With GGA-PBEsol, we obtain for Mg2Cu (P6222) (-1% uniaxial strain along [1-100]) a volume of 17.6 Å³/atom. In experiments on unstrained Mg2Cu (Fddd), the volume is 18.22 Å³/atom (diffraction).

Calculations on cubic CdGa4O8Zn (F-43m) with GGA-PBEsol yield a volume of 11.0 Å³/atom.